When Ca4 Mg1 Se5 in R-3m, rhombohedral is calculated with PBEsol, the harmonic mean of the directional hole effective masses is 0.417 m_e, the G$_{H}$ is 34.66 GPa, the Hill-averaged Young's modulus is 85.72 GPa, the second-order elastic constant C$_{11}$ is 97.01 GPa and the second-order elastic constant C$_{12}$ is 30.50 GPa.
When Ce1 Sc1 Si1 in I4/mmm, tetragonal ((001) biaxial strain, ε = -2%) is calculated with PBEsol, the unit cell dimension a is 4.091 Å, the c-axis lattice parameter is 15.76 Å, the mass density is 5.366 g cm⁻³, the mean distance to the closest neighbouring atom is 2.889 Å, the min. Si–1NN distance is 2.815 Å and the largest Si–ligand distance in the first coordination shell is 3.088 Å. Measurements on unstrained Ce1 Sc1 Si1 (I4/mmm) find a = 4.295, c = 15.78 Å (diffraction).
When Ge1 Sb2 Te4 in R3m, rhombohedral (+1% [11-20] uniaxial strain) is calculated with r2SCAN+rVV10, the mean atomic volume is 31.6 Å³ per atom.
When InAl3N3Sb in Pm is calculated with SevenNet-0 (machine-learned potential) (remark: doubtful: it relaxed to a cell whose proportions differ from the given one's by over 8%; without LO-TO splitting), the top zone-centre optical mode is 705 cm^-1.